trigonal Cd2ZnSe3 (P3m1), +1.5% (11-20) biaxial strain, out-of-plane dimension fixed | DFT-PBEsol | computed smallest direct gap: 0.451 eV [experiment: unstrained Cd2ZnSe3 (alloy, P63mc): band gap 1.99 eV (295 K, photoluminescence)]
monoclinic PbGe2SiO8 (P2), with the lattice vectors of SnGe2SiO8 | HSE06@PBE | computed smallest direct gap: 2.955 eV
ilmenite-type MnGeO3 (R-3) | DFT (LDA) | computed smallest direct gap: 1.225 eV
Sn2S3Se (Pm), +3% biaxial strain in the (100) plane, other dimensions held | DFT-HSE06 | computed smallest direct gap: 1.711 eV
trigonal InGa2YN4 (P3m1) | GW (G0W0 from PBE) | computed smallest direct gap: 1.486 eV
NaLaTi2O6 (I-42m), +1.2% biaxial strain in the (001) plane | MS2 | computed smallest direct gap: 2.414 eV
rock-salt BaSe (Fm-3m), +1.5% biaxial strain in the (001) plane, other dimensions held | WC | computed smallest direct gap: 2.087 eV [experiment: unstrained BaSe (NaCl structure, Fm-3m): smallest direct gap 3.66 eV (2 K, at X)]
TiSnPt2S8 (C2/m), +3.6% biaxial strain in the (001) plane | PW91 | computed smallest direct gap: 0.609 eV
tetragonal MgYGaO4 (I4mm) | HSE06@PBE | computed smallest direct gap: 4.814 eV
ScGa2N3 (P3m1) | DFT (LDA) | computed smallest direct gap: 2.208 eV
orthorhombic tridymite (SiO2) (C2221), ε_[100] = -1.2%, uniaxial | HSE06@PBE | computed smallest direct gap: 7.380 eV [experiment: unstrained SiO2 (P42/mnm): optical gap 8.75 eV (single crystal, 290 K, optical absorption threshold)]
WMo3Te8 (P-6m2), -2% uniaxial strain along [11-20] | HSE06@PBE | computed smallest direct gap: 1.432 eV
rutile (TiO2), +1.5% (100) biaxial strain, out-of-plane dimension fixed | DFT-HSE06 | computed smallest direct gap: 3.287 eV [experiment: unstrained TiO2 (rutile, P42/mnm): smallest direct gap 3.2 eV]
GeSiN2O (P21), -1.2% biaxial strain in the (001) plane | HSE06@PBE | computed smallest direct gap: 5.547 eV
cubic NaBaIn3P4 (P-43m) | HSEsol (remark: doubtful: the step to a band edge, which was taken from another method's bands, may not hold here) | computed smallest direct gap: 0.553 eV
tetragonal Ba2TiSnO6 (P4/mmm), ε_[001] = +1.2%, uniaxial | HSEsol | computed smallest direct gap: 3.328 eV